Computed values

| Compound | Symmetry | System | Functional | Remark | Result | experiment |
|---|---|---|---|---|---|---|
| gallium(II) sulfide (GaS) | P-62c, No. 190 | - | rev-vdW-DF2 | - | formation energy per atom -0.67 eV per atom | GaS (P63/mmc): formation enthalpy = -210 kJ/mol (298 K) |
| TiTa2N3 | P63/mmc, No. 194 | - | r²SCAN | - | shear elastic modulus 211 GPa; E 521 GPa | - |
| Cs6HfTeF8 | Fm-3m | - | r²SCAN+rVV10 | - | density 4.97 g/cm³; energy relative to competing phases 24 meV/atom; atomisation energy per atom 4.38 eV per atom | - |
| BaSe2 | C2/c | - | r²SCAN+rVV10 | - | cell volume per atom 33.0 A^3/atom | volume = 33.10 Å³/atom (diffraction) |
| Bi16Se3 | R-3m, No. 166 | - | optB88-vdW | - | density 8.97 g/cm³; energy relative to competing phases 18 meV/atom; DOS at the Fermi level 0.14 per eV per atom | - |
| NiIr2Sn3 | Cmmm, No. 65 | - | r²SCAN | - | magnetic moment 0.00 Bohr magnetons per atom | - |
| hafnium germanate (HfGeO4) | I-4, No. 82 | - | r²SCAN | - | cell volume per atom 10.4 A^3/atom | HfGeO4 (I41/a): volume = 10.34 Å³/atom (diffraction) |
| D019 Fe3Ge | P63/mmc | interstitial H | r²SCAN | - | binding energy of an extra hydrogen atom to the host lattice -0.14 eV; relaxation volume Ω_rel of an interstitial hydrogen atom 1.7 Å³; Δμ_tot of the cell upon incorporation of a single H atom -0.23 μB; drop in the cell's total magnetization with one H atom added 0.23 μB | - |
| lanthanum pentanickel (LaNi5) | P6/mmm, No. 191 | (11-20) slab | DFT-LDA | - | WF 4.12 eV | LaNi5 (phase not stated): work function = 3.47 eV (1200 to 1450 K, thermionic, at maximum emission current, thermionic emission) |
| Gd24Ga8O47 | Pm | - | r²SCAN | the magnetic order is undecided | maximum on-site magnetic moment 6.87 μB; net magnetization 0.44 T; min(E_non-FM) − EFM -3 meV per magnetic atom | - |
| NaLiRh5Au5In20 | Cm | - | r²SCAN | - | density 9.29 g/cm³; energy relative to competing phases 36 meV/atom; atomisation energy per atom 3.33 eV per atom; DOS at the Fermi level 0.38 per eV per atom | - |
| WMoNi2P4 | P-6m2, No. 187 | - | r²SCAN | - | magnetic moment 0.00 Bohr magnetons per atom | - |
| Cs6Li5AlAs2Te2S2 | Pccm, No. 49 | (010) slab | r²SCAN+rVV10 | - | semilocal ionization energy 1.65 eV; semi-local DFT electron affinity (EA) -0.23 eV | - |
| 1T-GeTe2 | P-3m1 | - | r²SCAN+D4 | - | density 6.35 g/cm³; energy relative to competing phases 135 meV/atom; DOS at the Fermi level 0.61 per eV per atom | - |
| CsPd2As2 | C2/m | (001) surface | r²SCAN | - | WF 0.75 eV | - |
| Mg2HfV2O6 | Pnma | - | r²SCAN+U | - | density 5.96 g/cm³; energy relative to competing phases 74 meV/atom | - |
| Y5Ag2Sb2 | Cmce | (201) surface | r²SCAN+rVV10 | - | WF 3.36 eV | - |
| Ge7Si9 | P1, No. 1 | - | the study of doping limits (r²SCAN, against HSE06's band edges) | - | n-type doping limit below the conduction band minimum -0.67 eV; p-type pinning level E_pin − E_VBM -1.53 eV; lower of the n-type and p-type doping limits -1.53 eV | - |
| Ga4Se3S | P63mc | (11-20) surface | r²SCAN | - | molecular H2 adsorption energy (DFT, r2SCAN) -0.08 eV | - |
| W2TeS3 | P63/mmc, No. 194 | (0001) slab, against: TiO2 | r²SCAN+rVV10 | - | semilocal ionization energy 5.03 eV; semi-local DFT electron affinity (EA) 3.97 eV | - |
| CaPt8Cu18Ag4Zn | P4/mmm | - | r²SCAN | - | shear elastic modulus 53 GPa; E 142 GPa | - |
| Cu24Al7Sb | Imm2 | (103) surface | r²SCAN | - | γ_surf 1.47 J/m^2 | - |
| tetragonal lanthanum vanadate | I41/amd, No. 141 | H interstitial (H_i) | r²SCAN, against HSE06's band edges | - | position of the defect's donor level below E_CBM 1.00 eV; trap depth of the deepest defect level, relative to the nearest band edge 1.00 eV; H⁺ interstitial formation energy at the top of the valence band (chemical potential from H2 gas) -2.17 eV | - |
| Sc7RhO12 | C2/c, No. 15 | (101) slab | r²SCAN | - | γ_surf 1.50 J/m^2 | - |
| BaBe13 | P4/mbm | - | r²SCAN | - | A({100})/A_total from the Wulff construction 0.0 % | - |
| Bi6CdO4(PO4)4 | P-1 | (001) surface, against: InP | band alignment (HSE06, as a correction to r²SCAN) | about 1.3 eV less on a face of like energy | HSE06 conduction band offset relative to InP 2.53 eV | - |
| K2Li4SrGe24P24 | P4/m, No. 83 | - | HSE | - | computed smallest direct gap 1.92 eV | - |
| In2Ti6N7 | P63/mmc, No. 194 | (0001) slab | r²SCAN | - | γ_surf 0.34 J/m^2 | - |
| copper monotelluride (CuTe) | P-3m1, No. 164 | - | r²SCAN | - | formation energy per atom -0.08 eV per atom | CuTe (Pmmn): formation enthalpy = -23.6 kJ/mol, or -0.1223 eV/atom (powder, 298 K, emf) |
| ScZr5Cu2Ga2Si7S2 | Pmmn, No. 59 | - | DFT-LDA | - | shear elastic modulus 86 GPa; E 211 GPa | - |
| PbBi30TcSe40S8 | P1 | - | r²SCAN+rVV10 | the magnetic order is undecided | maximum on-site magnetic moment 1.96 μB; net magnetization 0.01 T; min(E_non-FM) − EFM 0.0 meV per magnetic atom | - |
| MnP-type nickel monosilicide | Pnma, No. 62 | - | GGA-PBEsol | - | minimum plasma frequency over all directions 4.91 eV; ωp (maximum over directions) 5.62 eV; unscreened plasma frequency along a 5.62 eV; plasma frequency along the b axis 5.41 eV; c-axis plasma energy ħω_p 4.91 eV; rms group velocity of electrons at the Fermi energy 7.15 10⁵ m/s | - |